Calculated properties

moncheite (PtTe2), +2% biaxial strain parallel to (0001)
functional: revTPSS
volume per atom: 25 Å3/atom
lab value: unstrained PtTe2 (P-3m1): volume 24.43 Å³/atom (diffraction)

SeO2 (P212121), at 3 GPa
functional: r²SCAN+D3(BJ)
volume per atom: 13 Å3/atom
lab value: SeO2 (P42/mbc) at ambient pressure: volume 14.58 Å³/atom (139 K, diffraction)

hexagonal Cu3Al (P6_3/mmc, No. 194), -1.5% biaxial strain parallel to (10-10)
functional: r²SCAN
volume per atom: 12 Å3/atom

rhombohedral Ga2B2P3Sb (R3m, No. 160), +4.5% biaxial strain parallel to (0001)
functional: PBEsol
volume per atom: 19 Å3/atom